## Mn2PdIn [No. 216]
SevenNet-l3i5 (machine-learned potential) results
remark: without LO-TO splitting
highest optical phonon frequency at Γ: 203 cm-1

## LuHI2 [No. 194], -0.8% uniaxial strain along [11-20]
ωB97X results
theoretical min. direct gap: 8.578 eV

## calcium-ferrite-type CaGa2O4
GFN1-xTB (tight binding) results
volume: 10.6 Å3/atom
experimental value: CaGa2O4 (P21/c): volume 13.29 Å³/atom (diffraction)

## Cd5ZnS2Te4 [No. 156]
Stillinger-Weber (force field) results
volume: 29.8 Å3/atom